β-mercury diiodate | r2SCAN+D4 | net magnetic moment: 0.00 μB/atom
tetragonal CuSr2O2Br2 (space group I4/mmm, tetragonal) | DFT (r2SCAN) | volume: 20.3 Å³/atom; vs experiment: volume 19.50 Å³/atom (diffraction)